DFT results

| compound | symmetry | case | lab value | theory | remark | highest-frequency Γ mode without LO–TO splitting [cm^-1] |
|---|---|---|---|---|---|---|
| AsBSi2 | I-42d, No. 122 | at a pressure of 3 GPa | - | vdW-DF3-opt2 | without LO-TO splitting | 755 |
| Hg3I2Sb2 | P-1, No. 2 | - | - | rVV10 | doubtful: it relaxed to a cell whose proportions differ from the given one's by over 8%; without LO-TO splitting | 165 |
| CaCr2As2 | P-3m1 | - | - | r2SCAN meta-GGA | not the ground state; without LO-TO splitting | 224 |
| MgRb2S4Si | I-42m, No. 121 | - | - | PET-OMAD-S (machine-learned potential) | without LO-TO splitting | 499 |
| CaNi2AgZn2 | P-3m1 | - | - | HSE06 hybrid DFT | without LO-TO splitting | 213 |
| Br4GeNa2 | Cmmm, No. 65 | - | - | r2SCAN meta-GGA | without LO-TO splitting | 199 |
| CsSeTl | C2/m, No. 12 | - | - | PET-OMat-S (machine-learned potential) | without LO-TO splitting | 116 |
| CoPdAg2In | P3m1 | +2.4% biaxial strain in the (0001) plane | - | HSE06 hybrid DFT | without LO-TO splitting | 189 |
| ordered Hf0.5Zr0.5Ni2B2 | Cmmm, No. 65 | shear strain of +3.6% between the [001] and [010] directions | - | DFT (PBEsol) | without LO-TO splitting | 709 |
| InGaPAs | P3m1 | - | - | r2SCAN meta-GGA | without LO-TO splitting | 363 |
| hcp Al | P63/mmc | - | - | vdW-DF3-opt1 | without LO-TO splitting | 304 |
| MnRhSnTi | F-43m, No. 216 | same cell size and shape as TiMnCoSn | - | r2SCAN meta-GGA | without LO-TO splitting | 286 |
| CoTi2 | I4/mmm, No. 139 | at a pressure of 8 GPa | - | r2SCAN meta-GGA | without LO-TO splitting | 365 |
| β-tellurium trioxide | - | - | - | r2SCAN meta-GGA | without LO-TO splitting | 860 |
| Al2O6ScY | R-3, No. 148 | - | - | r2SCAN meta-GGA | without LO-TO splitting | 699 |
| Al2B2InN5 | Imm2, No. 44 | - | - | DFT (PBEsol) | without LO-TO splitting | 933 |
| ordered Hg0.75Zn0.25S0.25Te0.75 | R3m, No. 160 | (11-20)-plane biaxial strain: +2.4% | - | DFT (PBEsol) | without LO-TO splitting | 253 |
| FeGe3Rh4 | P4/mmm, No. 123 | same cell size and shape as FeCo4Ge3 | - | DFT (PBEsol) | without LO-TO splitting | 303 |
| SrSc2In3 | P4/mmm | - | - | DFT (PBEsol) | without LO-TO splitting | 190 |
| 3R-MoSSe | R3m, No. 160 | at a pressure of 4 GPa | MoSSe (P3m1): highest zone-centre phonon 442 cm⁻¹ (film, 1 layer, 10 K, Raman) | GFN1-xTB (tight binding) | doubtful: it relaxed to a cell whose proportions differ from the given one's by over 8%; without LO-TO splitting | 371 |
| ordered Zn0.25Hg0.75Te | P-43m, No. 215 | - | - | PET-MAD-S 1.6+D3(BJ) (machine-learned potential) | without LO-TO splitting | 174 |
| AgCl4Cu2 | I-4, No. 82 | - | - | PET-OMat-S (machine-learned potential) | without LO-TO splitting | 260 |
| Al2AuZr | P4/mmm, No. 123 | - | - | DFT (PBEsol) | without LO-TO splitting | 324 |
| Sb2S2Se | R-3m | at 3 GPa | - | CHGNet 0.3.0+D3(BJ) (machine-learned potential) | doubtful: it relaxed to a cell whose proportions differ from the given one's by over 8%; without LO-TO splitting | 329 |
| Li2N2Ti | P-3m1, No. 164 | +2.4% axial strain along [1-100] at fixed cross-section | - | LDA+U | without LO-TO splitting | 684 |
| ZrSn2SiO8 | Cmm2 | - | - | DFT (PBEsol) | without LO-TO splitting | 795 |
| LiS7Se | Cm, No. 8 | - | - | HSE06+D3(BJ) | without LO-TO splitting | 728 |
| Ti2Te | P63/mmc | - | - | rev-vdW-DF2 | without LO-TO splitting | 322 |
| WMoCrC3 | P-6 | - | - | r2SCAN meta-GGA | without LO-TO splitting | 686 |
| Sr2AuSb | Fm-3m | - | - | r2SCAN meta-GGA | without LO-TO splitting | 119 |
| ordered Sn0.5Ge0.5 | C2/m, No. 12 | at a pressure of 2 GPa | - | DFT (PBEsol) | without LO-TO splitting | 273 |
| MgZrCo | Cmcm | at 9 GPa | - | EAM (force field) | doubtful: it relaxed to a cell whose proportions differ from the given one's by over 8%; without LO-TO splitting | 401 |